Calculated properties

[CHGNet 0.3.0 (machine-learned potential)] CuSrSeF (#129), under biaxial strain of +0.75% in the (001) plane: atomic volume = 18.8 Å³ per atom; vs measured: unstrained CuSrSeF (P4/nmm): volume = 18.25 Å³/atom (diffraction)